Experimentally, CoFe (Pm-3m) has an ordered moment of 3.05 μB (ordered CsCl type, for Fe, approximate). DFT-r2SCAN predicts that CoFe [Pm-3m, #221] has an average DOS within approximately ±0.2 eV of the Fermi level of 0.324 states/eV per atom, an avg. Fermi velocity v_F of 6.941 10⁵ m/s, a near-E_F spin polarization of -20.17 % and a maximum local spin moment of 3.096 μ_B.
DFT-r2SCAN gives Tl2MnSiO5 [P4/nmm, #129] a maximum local spin moment of 4.530 μ_B.
DFT-PBEsol predicts that PbNbO3 [Pm-3m, #221] has an average DOS within approximately ±0.2 eV of the Fermi level of 0.390 states/eV per atom.
DFT-r2SCAN gives YGe3 [Cmcm, #63] (-2% (001) biaxial strain) a maximum first-shell bond length around germanium of 2.982 Å and a strain perpendicular to the (001) plane of 1.340 %.
DFT-PBEsol predicts that Bi2O2Se [I4/mmm, #139] (+3.6% (110) biaxial strain) has a strain perpendicular to the (110) plane of -1.959 %.
DFT-PBE gives GaAlO3 [R-3c] a lowest zone-center optical phonon frequency (negative if imaginary) of -162.7 cm⁻¹.
Experimentally, Nb3Pt (Pm-3n) at ambient pressure has a volume of 17.13 Å³/atom (diffraction). PET-OMat-S (machine-learned potential) predicts that A15 Nb3Pt (at 6 GPa) has an atomic volume of 17.1 Å3/atom.
SevenNet-l3i5+D3(BJ) (machine-learned potential) gives Cs2AgGaCl6 [P-3m1, #164] (uniaxial strain ε = +2.4% along [0001]) a lowest zone-center optical phonon frequency (negative if imaginary) of 24.33 cm⁻¹.
In the lab, Ba2FeMoO6 (Fm-3m) at ambient pressure shows a volume of 13.13 Å³/atom (diffraction). MACE-MPA-0 (machine-learned potential) predicts that double perovskite Ba2FeMoO6 [Fm-3m, #225] (at 1.5 GPa) has an atomic volume of 13.7 Å3/atom.
DFT-PBEsol gives CeCu2SiGe [I4mm, #107] an atomic volume of 16.3 Å3/atom.
BKS (force field) predicts that stishovite (SiO2) [P42/mnm] (+2.4% uniaxial strain along [110], other dimensions held) has an elastic strain energy of 9.125 meV per atom and a uniaxial stress (tension positive) of 15.28 GPa.
MACE-MPA-0 (machine-learned potential) gives HfNb2CN2 [P3m1, #156] a shear modulus (VRH average) of 125.4 GPa, a Hill Young's modulus E_H of 331.7 GPa, an elastic stiffness constant C11 of 465.2 GPa, an elastic stiffness constant C12 of 214.6 GPa, an elastic stiffness constant C13 of 249.9 GPa and an elastic stiffness constant C33 of 439.8 GPa.
DFT-PBEsol gives Cr2TaNbO8 [Imm2, #44] a ΔE_f of -2.50 eV atom⁻¹.
DFT-PBE predicts that ZrSi2O6 [C222, #21] (uniaxial strain ε = -1% along [100]) has an elastic strain energy of 0.575 meV per atom and a uniaxial stress (tension positive) of -0.960 GPa.
PET-OMat-S (machine-learned potential) predicts that ZrV3Si4 [Pm, #6] has a lowest zone-center optical phonon frequency (negative if imaginary) of 169.1 cm⁻¹.
revPBE gives a two-dimensional structure of Zr2SnPtSe8 (lattice fixed to that of Zr2SnPtS8) a VBM depth below vacuum of 5.11 eV.